Computed values

## TiCu (P3m1, no. 156)
MACE-MPA-0 (machine-learned potential) results
average volume per atom: 14.6 Å³ per atom
experimental value: TiCu (P4/mmm): volume 14.08 Å³/atom (diffraction)

## Ag2InGaS4 (I-4, no. 82), -2.4% uniaxial strain along [001]
PBE+D3(BJ) results
average volume per atom: 22.8 Å³ per atom

## Co3Au3Sn2 (Pmm2)
PET-OMat-S (machine-learned potential) results
average volume per atom: 16.6 Å³ per atom

## Mg10AlAs (Amm2, no. 38), +2.4% uniaxial strain along [010]
PBEsol results
average volume per atom: 21.4 Å³ per atom

## YScAl2P4 (R-3m, no. 166)
PBEsol results
average volume per atom: 17.9 Å³ per atom

## MoVS4 (P-6m2), at 2 GPa
vdW-DF-cx results
average volume per atom: 16.6 Å³ per atom

## Li2VNbO6 (R-3, no. 148)
WC results
average volume per atom: 9.9 Å³ per atom

## ZrVSiGe (Pmm2)
PBEsol results
average volume per atom: 16.0 Å³ per atom